How well do first-principles methods describe strontianite (SrCO3) (Pnma)?

Lattice thermal conductivity at 300 K. Calculations give 3.5 W/(m K) with r2SCAN meta-GGA, 2.52 W/(m K) with Boltzmann equation in the hybrid HSE06, by the Boltzmann equation in HSE06 and 3.51 W/(m K) with Boltzmann equation in r2SCAN. Experiment gives 1.34 W/(m K) (thermal conductivity, polycrystal, 99% dense, 304 K, steady state).

Shear modulus. Calculations give 32 GPa with vdW-DF-cx, 33.8 GPa with r2SCAN+D4, 31.1 GPa with revTPSS, 30.8 GPa with PBE+D3, 28.9 GPa with DFT (PBE), 34 GPa with r2SCAN+rVV10, 31.9 GPa with DFT (PBEsol), 35.5 GPa with DFT-LDA, 31.3 GPa with HSE06 hybrid DFT, 27.5 GPa with BLYP, 25.9 GPa with revPBE, 33 GPa with r2SCAN meta-GGA, 31.5 GPa with PBE0 and 27.9 GPa with BEEF-vdW. In the lab it is 31 GPa (Brillouin scattering) and 32 GPa (strontianite (aragonite type), single crystal, 298 K, from single-crystal stiffnesses, Brillouin spectroscopy).

Transverse speed of sound. Calculations give 2.95 km/s with r2SCAN meta-GGA. Measurements give 2.8 km/s (isotropic average from Brillouin elastic constants).